Calculated properties

evGW0@r2SCAN predicts that rhombohedral calcium monoselenide [R3m] (at the lattice parameters of SrSe) has a calculated band gap of 3.63 eV. Experiment gives unstrained CaSe (Fm-3m) a band gap of 3.85 eV.
LDA gives LuNiCuZn [R3m] an average volume per atom of 15.1 Å^3/atom.